Calculated properties

KGaTe (Imma) was studied in r²SCAN, where its density equals 3.98 g/cm³, its cohesive energy equals 2.70 eV/atom and its states at Fermi level equals 0.022 per eV per atom. Y5Si3 (P63/mcm) was studied in linear response in r2SCAN, where its electron-phonon coupling λ equals 0.30. K<sub>2</sub>Sb<sub>3</sub>Te<sub>6</sub> (C2/m, monoclinic) was studied in r2SCAN+rVV10, where its density equals 4.97 g/cm³, its energy above competing phases equals 38 meV/atom, its cohesive energy equals 2.73 eV/atom and its states at Fermi level equals 0.45 per eV per atom. double perovskite Sr<sub>2</sub>InTaO<sub>6</sub> was studied in r²SCAN, where its density equals 7.01 g/cm³, its energy above competing phases equals -42 meV/atom and its cohesive energy equals 6.08 eV/atom. Ge<sub>3</sub>Te<sub>4</sub> (Fd-3m, cubic) (temperature: 300) was studied in Boltzmann equation in r2SCAN+rVV10, where its mean width of the phonons, as a share of their frequency, in r2SCAN with dispersion forces at 300 K equals 40.0 %. Within Boltzmann equation in the hybrid HSE06, with Hf's mass set to 47.9, Hf<sub>2</sub>O(AsO<sub>4</sub>)<sub>2</sub> (C2/m, monoclinic) (temperature: 300, mass of: Hf, mass: 47.9) is found to have a share of the lattice thermal conductivity that is tunnelling between modes at 300 K by the Boltzmann equation in HSE06, with one element's mass changed of 10.63 %, a share of the heat-carrying phonons' scattering that is by four-phonon collisions at 300 K by the Boltzmann equation in HSE06, with one element's mass changed of 17.2 %, a free path beyond which half of the heat is carried at 300 K by the Boltzmann equation in HSE06, with one element's mass changed of 37.7 nm, a lattice thermal conductivity along a at 300 K by the Boltzmann equation in HSE06, with one element's mass changed of 4.34 W/(m K), a lattice thermal conductivity along b at 300 K by the Boltzmann equation in HSE06, with one element's mass changed of 7.92 W/(m K) and a lattice thermal conductivity along c at 300 K by the Boltzmann equation in HSE06, with one element's mass changed of 3.79 W/(m K). kyanite (Al<sub>2</sub>SiO<sub>5</sub>) (P-1, triclinic) was studied in r2SCAN+rVV10, where its volume equals 9.1 Å³ per atom. When it is measured, the volume is 9.17 Å³/atom (diffraction). Within Meep, on r2SCAN, TiNb<sub>2</sub>C<sub>3</sub> (C2/m, monoclinic) (gap: HSE06) is found to have a mask's difference in best focus between two pitches of 5.9 nm and a contrast of the mask's dense lines of 94.2 %. stannite Cu<sub>2</sub>CdSiTe<sub>4</sub> (I-42m, tetragonal) was studied in AMSET without the carriers' screening of phonons (r2SCAN's bands fitted to HSE06's, with spin-orbit coupling), where its Seebeck coefficient with 10¹⁹ electrons per cm³ at 600 K by AMSET equals -275 μV/K, its rate at which polar phonons scatter electrons in the pure crystal at 600 K equals 31.1 per ps, its share of polar phonons in the pure crystal's scattering of electrons at 600 K equals 83 % and its conductivity with 10¹⁹ electrons per cm³ at 600 K by AMSET equals 226 S/cm. Within r²SCAN, the (10-14) face of TmSc(BO<sub>3</sub>)<sub>2</sub> (R-3, rhombohedral) is found to have a surface energy of 0.98 J/m². zinc silicon arsenide (P-4m2, tetragonal) was studied in r2SCAN's bands fitted to HSE06's (with spin-orbit coupling), where its band gap of the bands used, in HSE06 with spin-orbit coupling equals 0.76 eV. Within r2SCAN+U, MgFe3Cr8O16 (P-4m2) (remark: the magnetic order is undecided) is found to have a largest atomic moment of 3.32 μB and a magnetisation of 0.00 T. Cd3BeSe4 (P-43m) was studied in r²SCAN, where its electronic permittivity equals 6.32, its lowest optical vibration at Γ equals 45 cm⁻¹, its highest vibration at Γ, with the longitudinal shift equals 435 cm⁻¹ and its mean frequency of the polar vibrations equals 146 cm⁻¹. Within r2SCAN+rVV10, Mg(OH)F (Pnma) is found to have a volume of 8.8 Å³ per atom. As measured, it has a volume of 9.10 Å³/atom (diffraction). CdV2O6 (Pbcn) was studied in phonons at Γ and the response to a field (r2SCAN), where its static permittivity, as AMSET was given it equals 23.2 and its polar phonon's effective energy equals 63 meV. YFe<sub>6</sub>Ga<sub>6</sub> (Immm, orthorhombic) was studied in r²SCAN, where its magnetic moment equals 1.01 μB per atom. Measurements on YFe6Ga6 (alloy, I4/mmm) find a saturation moment per atom of 0.6615 μB (magnetization). Within r2SCANh, In<sub>2</sub>AlP<sub>3</sub> (Imm2, orthorhombic) (remark: without LO-TO splitting) is found to have a highest zone-center phonon of 426 cm⁻¹. anti-Th3P4-type Y<sub>4</sub>Sb<sub>3</sub> was studied in r2SCAN+rVV10, where its shear modulus equals 36 GPa and its Young's modulus equals 93 GPa. Mg<sub>3</sub>Ga<sub>2</sub>Si<sub>2</sub> (Immm, orthorhombic) was studied in r²SCAN, where its density equals 3.30 g/cm³, its energy above competing phases equals 117 meV/atom, its cohesive energy equals 2.91 eV/atom and its states at Fermi level equals 0.24 per eV per atom. Within r2SCAN+rVV10, Sr3Ir2Sn2 (Pbcm) is found to have a magnetic moment of 0.00 μB per atom. antiperovskite Sc<sub>3</sub>InN (Pm-3m, cubic) was studied in isotropic Eliashberg theory in r2SCAN, where its superconducting temperature by isotropic Eliashberg theory in r2SCAN, with any correction for spin-orbit coupling equals 0.0 K. Within r²SCAN, La<sub>3</sub>ScO<sub>6</sub> (R-3, rhombohedral) is found to have a density of 5.61 g/cm³, an energy above competing phases of 44 meV/atom and a cohesive energy of 7.00 eV/atom. Within r²SCAN, olivine-type Mn<sub>2</sub>SiS<sub>4</sub> (Pnma, orthorhombic) (remark: without scattering by spins) is found to have a lattice thermal conductivity along a at 300 K by the Boltzmann equation in r2SCAN of 1.68 W/(m K), a lattice thermal conductivity along b at 300 K by the Boltzmann equation in r2SCAN of 2.41 W/(m K), a lattice thermal conductivity along c at 300 K by the Boltzmann equation in r2SCAN of 3.36 W/(m K), a mean lattice thermal conductivity with one isotope of each element at 300 K by the Boltzmann equation in r2SCAN of 2.52 W/(m K) and a lattice thermal conductivity in its best direction at 300 K by the Boltzmann equation in r2SCAN of 3.36 W/(m K). Within r²SCAN, MgZr<sub>4</sub>N<sub>5</sub> (I4/m, tetragonal) is found to have a spread of the superconducting gap over the Fermi surface in r2SCAN, with any correction for spin-orbit coupling of 83 %, a London penetration depth without defects in r2SCAN, with any correction for spin-orbit coupling of 41 nm, a coherence length without defects in r2SCAN, with any correction for spin-orbit coupling of 338 nm, a product of λ and the phonons' mean square energy in r2SCAN, with any correction for spin-orbit coupling of 892 meV², a logarithmic mean energy of the phonons that couple in r2SCAN, with any correction for spin-orbit coupling of 33.9 meV and a thermodynamic critical field at 0 K of 18 mT.